DFT results

As measured, InN (P63mc) has a formation enthalpy of -17 kJ/mol (298 K, Barin thermochemical tables). rock-salt indium(III) nitride (Fm-3m, #225) was studied in DFT-LDA (remark: doubtful: it includes the strain energy of another functional's geometry), where its ΔEf equals -0.03 eV atom⁻¹.
A (010)-oriented film of titanium monosilicide (around 8 Å in thickness) was studied in LDA+SOC, where its theoretical energy gap equals 0.00 eV.
Within HSE06@PBE, a neutral vacant tellurium site (site 1 of 3) in a sheet of Bi2S3Sb2Te3 (20-atom simulation cell) (remark: doubtful) is found to have an electron affinity χ of 5.20 eV.
A neutral vacant boron site in strontium hexaboride (Pm-3m, #221) (56-atom simulation cell) was studied in r²SCAN+rVV10 (remark: doubtful: the moment doesn't fit the electron count, so bands are partly filled on this k-mesh), where its M_tot per cell equals 1.1 μ_B and its maximum local spin moment equals 0.272 μ_B.
the beta-gallium(III) nitride(1 1 0) surface (thickness t = 9.5 Å) was studied in PW91 (remark: doubtful: it includes the strain energy of another functional's geometry), where its surface energy equals 1.77 J/m².
Al2CHf6N (C2/m, #12) was studied in revPBE (remark: doubtful: it includes the strain energy of another functional's geometry), where its ΔEf equals -0.75 eV atom⁻¹.
Within DFT (PBE), a neutral vacant lithium site in lithium hydrogen sulfide (Ama2, #40) (48-atom simulation cell) is found to have a M_tot per cell of 1 μ_B and a maximum local spin moment of 0.411 μ_B.
Within DFT (PBE), a neutral vacant arsenic site (site 1 of 6) in AlAs3In2 (P3m1, #156) (48-atom simulation cell) (remark: doubtful: the moment doesn't fit the electron count, so bands are partly filled on this k-mesh) is found to have a theoretical E_LUMO − E_HOMO of 0.000 eV.
Measurements on ScN (Fm-3m) find a formation enthalpy of -75 kcal/mol (298 K). rock-salt ScN (Fm-3m) was studied in PBE+D2 (remark: doubtful: it includes the strain energy of another functional's geometry), where its ΔEf equals -2.04 eV atom⁻¹.
Experimentally, the (110) surface of AlSb (F-43m) has an electron affinity of 3.65 eV (single crystal, (110) face, photoelectric threshold minus gap). Within hybrid DFT (HSE06), the (110) surface of AlSb (F-43m) (19.6 Å film) is found to have an electron affinity χ of 4.02 eV.
A neutral lattice vacancy in bcc iron (32-atom simulation cell) was studied in DFT (PBEsol), where its electronic density of states near the Fermi level (within about 0.4 eV) equals 1.007 states/eV per atom, its spin polarization P close to the Fermi level equals 26.17 % and its maximum local spin moment equals 2.239 μ_B.
AlGa2GeLi2 (P1, #1) was studied in PET-OMat-S (machine-learned potential), where its V/N equals 17.8 Å³/atom.
the AlAuGa(1 1 0) surface (F-43m, #216) (thickness t = 8.5 Å) was studied in r²SCAN+D3(BJ), where its work function φ equals 4.74 eV.
Within LDA (VWN), HfSTe (P3m1, #156) is found to have an electronic density of states near the Fermi level (within about 0.2 eV) of 0.243 states/eV per atom and an average Fermi velocity of 4.012 10⁵ m/s.
A sheet of VNbAs2Br2 (Cm) (1 layer) was studied in PBE+D3(BJ), where its theoretical energy gap equals 0.00 eV.
Within HSE03, Al5GaN6 (P3m1, #156) is found to have a theoretical largest energy gap near the Fermi level of 4.557 eV and a theoretical E_LUMO − E_HOMO of 4.557 eV.
sodium antimonite (C2/c, #15) was studied in DFT-LDA, where its harmonic mean of the directional hole effective masses equals 1.052 m_0.
Within DFT (r2SCAN), the NbO4Ti(1 0 0) surface (Cmmm, #65) (thickness t = 6.6 Å) is found to have an electronic density of states near the Fermi level (within about 0.2 eV) of 0.392 states/eV per atom.
Within DFT (PBEsol), a neutral Sn vacancy in SnSiGe2 (P3m1) (36-atom cell) is found to have an electronic density of states near the Fermi level (within about 0.4 eV) of 0.205 states/eV per atom.
HfZrC2 (R-3m) was studied in PW91 (remark: doubtful: it includes the strain energy of another functional's geometry), where its ΔEf equals -0.98 eV atom⁻¹.
Within DFT (r2SCAN), boron replacing carbon in CNNb2 (P-6m2, #187) (sublattice concentration 1/12) is found to have an electronic density of states near the Fermi level (within about 0.4 eV) of 0.503 states/eV per atom.
InGa3Se4 (Cm) was studied in PBE+D3(BJ), where its harmonic mean of the directional hole effective masses equals 0.173 m_0.
Nitrogen replacing oxygen (next to 1 Al, 1 Cd and 2 In) in AlCdInO4 (Imma, #74) (sublattice concentration 1/16) was studied in MACE-MPA-0 (machine-learned potential), where its substitution energy E_sub equals 4.50 eV.
Within r²SCAN+D3(BJ), antimony replacing magnesium (next to 6 Te) in CdMg4SeTe4 (R-3m, #166) (6.25% Sb-doped) is found to have an electronic density of states near the Fermi level (within about 0.4 eV) of 0.094 states/eV per atom.